Crystal, Space group, System, Method, Result, observed
Nb5Zn, Cmmm, -, DFT-r2SCAN, density 8.448 g cm⁻³; nearest-neighbor distance averaged over all atoms 2.798 angstrom; unit-cell parameter a 4.500 angstrom; lattice parameter b 13.50 angstrom; c 3.430 angstrom; mean separation ⟨d⟩ between niobium and its 8 closest neighbors 2.828 angstrom, -
tetragonal SrPtPdGa2, "I-4m2, #119", -, DFT-PBEsol, density 9.090 g cm⁻³; nearest-neighbor distance averaged over all atoms 2.665 angstrom; unit-cell parameter a 4.241 angstrom; c 10.74 angstrom; ⟨d⟩ from the Pt site to its 4 NNs 2.510 angstrom, -
double perovskite barium indium tantalate, -, -, DFT-HSE06, density 7.769 g cm⁻³; nearest-neighbor distance averaged over all atoms 2.192 angstrom; unit-cell parameter a 8.290 angstrom; ⟨d⟩ from the In site to its 6 NNs 2.160 angstrom, a = 8.296 Å
cubic Ti2MoNi, "Fm-3m, #225", -, DFT-r2SCAN, density 7.235 g cm⁻³; nearest-neighbor distance averaged over all atoms 2.652 angstrom; unit-cell parameter a 6.126 angstrom; ⟨d⟩ from the Ni site to its 8 NNs 2.652 angstrom, -
cubic Ge3As4, "Fd-3m, #227", -, DFT-r2SCAN, density 5.523 g cm⁻³; nearest-neighbor distance averaged over all atoms 2.520 angstrom; unit-cell parameter a 10.76 angstrom; mean separation ⟨d⟩ between germanium and its 4 closest neighbors 2.563 angstrom, -
tetragonal AgMn2TlTe4, "I-42m, #121", -, DFT-HSE06, density 5.738 g cm⁻³; nearest-neighbor distance averaged over all atoms 2.780 angstrom; unit-cell parameter a 6.490 angstrom; c 12.81 angstrom; ⟨d⟩ from the Tl site to its 4 NNs 2.867 angstrom, -
B19 TiPt, Pmma, -, DFT-r2SCAN, density 13.08 g cm⁻³; nearest-neighbor distance averaged over all atoms 2.740 angstrom; unit-cell parameter a 4.603 angstrom; lattice parameter b 2.761 angstrom; c 4.852 angstrom; ⟨d⟩ from the Pt site to its 12 NNs 2.793 angstrom, "a = 4.59 Å (powder, X-ray diffraction, on the paper's own axes)"
orthorhombic Li2HgGeS2Te2, "Fmm2, #42", -, DFT-r2SCAN, density 4.828 g cm⁻³; nearest-neighbor distance averaged over all atoms 2.434 angstrom; unit-cell parameter a 8.264 angstrom; lattice parameter b 8.676 angstrom; ⟨d⟩ from the Li site to its 4 NNs 2.586 angstrom, -
cubic LiZrRuP, "F-43m, #216", -, DFT-r2SCAN, density 6.779 g cm⁻³; nearest-neighbor distance averaged over all atoms 2.636 angstrom; unit-cell parameter a 6.087 angstrom; ⟨d⟩ from the P site to its 8 NNs 2.636 angstrom, -
rhombohedral Cs5CuSbAs, "R3m, #160", -, DFT-r2SCAN, density 4.578 g cm⁻³; nearest-neighbor distance averaged over all atoms 3.237 angstrom; unit-cell parameter a 6.359 angstrom; c 28.74 angstrom; average nearest-neighbor distance for antimony atoms 2.528 angstrom; average nearest-neighbor distance for arsenic atoms 2.289 angstrom, -
rhombohedral MgBeZn2Te4, "R3m, #160", -, DFT-HSE06, density 4.924 g cm⁻³; nearest-neighbor distance averaged over all atoms 2.594 angstrom; unit-cell parameter a 4.300 angstrom; c 42.62 angstrom; ⟨d⟩ from the Te site to its 4 NNs 2.646 angstrom, -
PbGe2Br6, C2/m, -, DFT-r2SCAN, "density 3.232 g cm⁻³; nearest-neighbor distance averaged over all atoms 2.593 angstrom; unit-cell parameter a 14.92 angstrom; ∠(a, c) of the conventional cell 106.9 °; mean first-shell distance ⟨R⟩ for the Br site 2.547 angstrom", -
orthorhombic ZrGa2, "Cmcm, #63", -, DFT-PBEsol, density 7.143 g cm⁻³; nearest-neighbor distance averaged over all atoms 2.731 angstrom; unit-cell parameter a 4.005 angstrom; lattice parameter b 14.16 angstrom; c 3.782 angstrom; ⟨d⟩ from the Zr site to its 12 NNs 2.950 angstrom, -
ScCu4Cd, F-43m, +1.2% biaxial strain in the (110) plane, DFT-r2SCAN, density 7.875 g cm⁻³; nearest-neighbor distance averaged over all atoms 2.606 angstrom; min. Cu–1NN distance 2.445 angstrom; longest Cu bond length in the first coordination shell 2.508 angstrom; ε⊥ (normal to the (110) plane) -0.843 %, -
orthorhombic InAg2Sb, "Pmmm, #47", -, DFT-PBEsol, density 8.440 g cm⁻³; nearest-neighbor distance averaged over all atoms 2.888 angstrom; unit-cell parameter a 3.171 angstrom; lattice parameter b 4.828 angstrom; c 5.812 angstrom; ⟨d⟩ from the Ag site to its 6 NNs 2.894 angstrom, -
cubic KNaBaSn, "F-43m, #216", -, DFT-r2SCAN, density 3.702 g cm⁻³; nearest-neighbor distance averaged over all atoms 3.592 angstrom; unit-cell parameter a 8.295 angstrom; ⟨d⟩ from the Ba site to its 8 NNs 3.592 angstrom, -
orthorhombic Ta2Ru3Al, "Cmmm, #65", -, DFT-r2SCAN, density 12.85 g cm⁻³; nearest-neighbor distance averaged over all atoms 2.661 angstrom; unit-cell parameter a 4.373 angstrom; lattice parameter b 13.16 angstrom; c 3.108 angstrom; ⟨d⟩ from the Ta site to its 14 NNs 2.871 angstrom, -
orthorhombic Ca2ZnO3, "Immm, #71", -, DFT-HSE06, density 4.142 g cm⁻³; nearest-neighbor distance averaged over all atoms 2.084 angstrom; unit-cell parameter a 3.248 angstrom; lattice parameter b 3.791 angstrom; c 12.61 angstrom; ⟨d⟩ from the Ca site to its 7 NNs 2.480 angstrom, -
antifluorite dimagnesium carbide, -, "biaxial ε∥ = +1.5%, (110) plane", DFT-r2SCAN, density 2.466 g cm⁻³; nearest-neighbor distance averaged over all atoms 2.349 angstrom; min. Mg–1NN distance 2.349 angstrom; longest Mg bond length in the first coordination shell 2.385 angstrom; ε⊥ (normal to the (110) plane) -0.596 %, "unstrained Mg2C (cubic, Fm-3m): density 2.503 g/cm³"
Ba2HfS2Te2, I4/mmm, -, DFT-r2SCAN, density 5.835 g cm⁻³; nearest-neighbor distance averaged over all atoms 2.878 angstrom; unit-cell parameter a 5.010 angstrom; c 17.52 angstrom; ⟨d⟩ from the Hf site to its 4 NNs 2.505 angstrom, -
rhombohedral Sr3Bi2Se4Te2, "R-3m, #166", -, r²SCAN+D3(BJ), density 5.968 g cm⁻³; nearest-neighbor distance averaged over all atoms 3.080 angstrom; unit-cell parameter a 4.367 angstrom; c 63.27 angstrom; ⟨d⟩ from the Se site to its 6 NNs 3.111 angstrom, -
monoclinic InZn4Al2, "C2/m, #12", -, DFT-PBEsol, "density 6.126 g cm⁻³; nearest-neighbor distance averaged over all atoms 2.645 angstrom; unit-cell parameter a 8.366 angstrom; lattice parameter b 6.579 angstrom; c 5.397 angstrom; ∠(a, c) of the conventional cell 128.3 °", -
cubic ordered Mg0.25Hg0.75Te, "P-43m, #215", -, DFT-HSE06, density 6.752 g cm⁻³; nearest-neighbor distance averaged over all atoms 2.817 angstrom; unit-cell parameter a 6.538 angstrom; mean separation ⟨d⟩ between mercury and its 4 closest neighbors 2.840 angstrom, -
BiSc3Se6, Pm, -, r²SCAN+D3(BJ), "density 5.374 g cm⁻³; nearest-neighbor distance averaged over all atoms 2.679 angstrom; unit-cell parameter a 6.833 angstrom; lattice parameter b 3.904 angstrom; c 9.760 angstrom; ∠(a, c) of the conventional cell 103.9 °", -